## cubic KLaSi2O6 [Fm-3m]
MACE-MPA-0 (machine-learned potential) results
remark: without LO-TO splitting
highest zone-center phonon: 792 cm⁻¹

## tetragonal GaAl2P2As [I-4m2]
GFN1-xTB (tight binding) results
remark: without LO-TO splitting
highest zone-center phonon: 400 cm⁻¹

## monoclinic N2S3O2 [C2/c], pressure: 6 GPa
r²SCAN+D3(BJ) results
remark: without LO-TO splitting
highest zone-center phonon: 1206 cm⁻¹

## monoclinic ordered Cd0.75Zn0.25S0.75Te0.25 [Pm], -1% biaxial strain parallel to (010)
r2SCAN results
remark: without LO-TO splitting
highest zone-center phonon: 302 cm⁻¹

## tetragonal SrRhGa [P4/nmm], -0.75% biaxial strain parallel to (001)
HISS results
remark: without LO-TO splitting
highest zone-center phonon: 248 cm⁻¹

## hexagonal LiNbO2 [P6_3/mmc], +1% biaxial strain parallel to (10-10)
HSE06 results
remark: without LO-TO splitting
highest zone-center phonon: 725 cm⁻¹

## Hg3Zn3SeTe5 [P3m1], at 1.5 GPa
MACE-MPA-0 (machine-learned potential) results
remark: without LO-TO splitting
highest zone-center phonon: 208 cm⁻¹

## B2AsSb [R3m]
PBEsol results
remark: without LO-TO splitting
highest zone-center phonon: 674 cm⁻¹

## spinel CdGa2O4 [Fd-3m]
AM05 results
remark: without LO-TO splitting
highest zone-center phonon: 692 cm⁻¹

## tetragonal TaNbPd [P4/nmm]
PET-MAD-S 1.6 (machine-learned potential) results
remark: without LO-TO splitting
highest zone-center phonon: 194 cm⁻¹

## tetragonal AgSn2 [I4/mcm]
r2SCAN results
remark: without LO-TO splitting
highest zone-center phonon: 154 cm⁻¹

## rhombohedral Tl2FBr [R-3m]
SevenNet-l3i5 (machine-learned potential) results
remark: without LO-TO splitting
highest zone-center phonon: 159 cm⁻¹

## TaNbAl6 [P4/mmm], on the lattice of TaNbW6
HSE06 results
remark: without LO-TO splitting
highest zone-center phonon: 280 cm⁻¹

## CdZnSSe [P3m1], -1.6% biaxial strain in the (0001) plane
PET-MAD-S 1.6 (machine-learned potential) results
remark: without LO-TO splitting
highest zone-center phonon: 339 cm⁻¹

## MgAgCu2 [I4/mmm]
EAM (force field) results
remark: without LO-TO splitting
highest zone-center phonon: 312 cm⁻¹

## tetragonal In3P2Sb [I-4m2], pressure: 2 GPa
r2SCAN results
remark: without LO-TO splitting
highest zone-center phonon: 317 cm⁻¹
observed: In3P2Sb (alloy, F-43m): highest zone-centre phonon 295 cm⁻¹ (film, room-temperature Raman scattering)

## Li3TaO4 [C2/m], -2% biaxial strain in the (001) plane
r2SCAN results
remark: without LO-TO splitting
highest zone-center phonon: 761 cm⁻¹

## Li3VO4 [I-42m]
PBEsol results
remark: without LO-TO splitting
highest zone-center phonon: 825 cm⁻¹
observed: Li3VO4 (Pmn21): highest zone-centre phonon 884 cm⁻¹ (powder, infrared absorption)

## tetragonal In2PdNi [P4/mmm], shear strain of +6.75% between the [001] and [100] directions
PBEsol results
remark: without LO-TO splitting
highest zone-center phonon: 214 cm⁻¹

## cubic AgNi [Pm-3m]
r2SCAN results
remark: without LO-TO splitting
highest zone-center phonon: 217 cm⁻¹

## tetragonal AgZn2InS4 [I-42m]
PET-MAD-S 1.6 (machine-learned potential) results
remark: without LO-TO splitting
highest zone-center phonon: 326 cm⁻¹

## reidite (ZrSiO4) [I4_1/a], +2.4% biaxial strain parallel to (001)
HSE06 results
remark: without LO-TO splitting
highest zone-center phonon: 851 cm⁻¹
observed: unstrained ZrSiO4 (I41/a): highest zone-centre phonon 887 cm⁻¹ (298 K, Raman)

## cubic LiScAuTl [F-43m]
PBEsol results
remark: without LO-TO splitting
highest zone-center phonon: 329 cm⁻¹

## tetragonal Sc4RhIn [P4/mmm]
PBEsol results
remark: without LO-TO splitting
highest zone-center phonon: 242 cm⁻¹

## tetragonal In2GaAsSb2 [P-4m2]
PET-OMat-S (machine-learned potential) results
remark: without LO-TO splitting
highest zone-center phonon: 206 cm⁻¹

## tetragonal V2NiSi2 [P4/mbm]
PET-OMat-S (machine-learned potential) results
remark: without LO-TO splitting
highest zone-center phonon: 499 cm⁻¹

## chalcopyrite CuBSe2, -4.5% uniaxial deformation along [001]
r2SCAN results
remark: without LO-TO splitting
highest zone-center phonon: 596 cm⁻¹

## monoclinic Ba2PdPtH8 [C2/m]
vdW-DF-cx results
remark: without LO-TO splitting
highest zone-center phonon: 2062 cm⁻¹

## monoclinic Ba2SrAl2AsP3 [Cm]
SevenNet-0 (machine-learned potential) results
remark: without LO-TO splitting
highest zone-center phonon: 375 cm⁻¹

## tetragonal Na2SrSnTe4 [I-42m]
r2SCAN results
remark: without LO-TO splitting
highest zone-center phonon: 186 cm⁻¹

## KHS [P21/m]
BEEF-vdW results
remark: without LO-TO splitting
highest zone-center phonon: 2620 cm⁻¹

## MgCN2 [R-3m], -3% uniaxial strain along [11-20]
PBEsol results
remark: without LO-TO splitting
highest zone-center phonon: 2157 cm⁻¹